When C13H16Ru (P212121) is calculated with HSE06+D3, the mean atomic volume is 8.6 Å³/atom. In experiments on C13H16Ru (P212121), the volume is 8.90 Å³/atom (150 K, diffraction).
We ran B1WC on Ac4SiGeI4 (No. 10) (under biaxial strain of +2.4% in the (001) plane, other dimensions fixed) and found that its calculated Eg^dir is 1.131 eV.